Computed values

As measured, CaS (Fm-3m) has a = 5.67 Å (rocksalt, 298 K) and a density of 2.6 g/cm³ (cubic).
Q: What does GGA-PBEsol give for oldhamite (calcium monosulfide)?
A: The lattice parameter along the a axis is 5.639 Å, the density is 2.672 g/cm³ and the mean distance to the closest neighbouring atom is 2.820 Å.

Measurements on TiC (Fm-3m) find a = 4.327 Å and a density of 4.93 g/cm³ (cubic, 293 K).
Task: estimate the GGA-PBEsol result for rock-salt TiC (Fm-3m).
Answer: lattice parameter along the a axis 4.293 Å, density 5.026 g/cm³, mean distance to the closest neighbouring atom 2.147 Å, min. Ti–1NN distance 2.147 Å and maximum first-shell bond length around titanium 2.147 Å

As measured, unstrained ZnO (P63mc) has a = 3.24, c = 5.19 Å. As measured, unstrained ZnO (hexagonal (6mm), P63mc) has a density of 5.68 g/cm³ (single crystal).
Task: estimate the GGA-PBEsol result for wurtzite zinc monoxide (+3.6% biaxial strain parallel to (0001)).
Answer: lattice parameter along the a axis 3.354 Å, cell length c 5.019 Å, density 5.526 g/cm³, mean distance to the closest neighbouring atom 2.002 Å, min. O–1NN distance 2.002 Å and maximum first-shell bond length around oxygen 2.003 Å

Task: estimate the GGA-PBEsol result for rhombohedral B2AsSb (#160) (at 8 GPa).
Answer: lattice parameter along the a axis 3.475 Å, cell length c 17.08 Å, density 6.089 g/cm³, mean distance to the closest neighbouring atom 2.075 Å, min. As–1NN distance 2.016 Å and maximum first-shell bond length around arsenic 2.104 Å

In the lab, unstrained CaCd2P2 (CaAl2Si2 type, P-3m1) shows a density of 4.87 g/cm³ (X-ray density, X-ray diffraction). In the lab, unstrained CaCd2P2 (P-3m1) shows a = 4.277, c = 7.031 Å (diffraction).
Q: What does GGA-PBEsol give for trigonal CaCd2P2 (#164) (-1.2% biaxial strain parallel to (0001))?
A: The lattice parameter along the a axis is 4.201 Å, the cell length c is 6.990 Å, the density is 5.081 g/cm³, the mean distance to the closest neighbouring atom is 2.652 Å, the min. P–1NN distance is 2.579 Å and the maximum first-shell bond length around phosphorus is 2.941 Å.

Measurements on CuGaSe2 (I-42d) find a = 5.61 Å (298 K) and a density of 5.57 g/cm³ (chalcopyrite, X-ray density, X-ray diffraction).
Task: estimate the GGA-PBEsol result for chalcopyrite CGSe.
Answer: lattice parameter along the a axis 5.576 Å, cell length c 11.08 Å, density 5.614 g/cm³ and mean distance to the closest neighbouring atom 2.397 Å

Experimentally, ScAg (CsCl type, Pm-3m) at ambient pressure has a = 3.412 Å (298 K).
Task: estimate the GGA-PBEsol result for B2 ScAg (#221) (at 2.5 GPa).
Answer: lattice parameter along the a axis 3.354 Å, density 6.728 g/cm³, mean distance to the closest neighbouring atom 2.904 Å, min. Ag–1NN distance 2.904 Å, maximum first-shell bond length around silver 2.904 Å and relative volume change -2.495 %

In the lab, V3Si (Pm-3n) shows a = 4.72 Å (A15, with 1.3% Fe, Mn) and a density of 5.67 g/cm³ (X-ray).
Q: What does GGA-PBEsol give for cubic trivanadium silicide?
A: The lattice parameter along the a axis is 4.651 Å, the density is 5.971 g/cm³ and the mean distance to the closest neighbouring atom is 2.394 Å.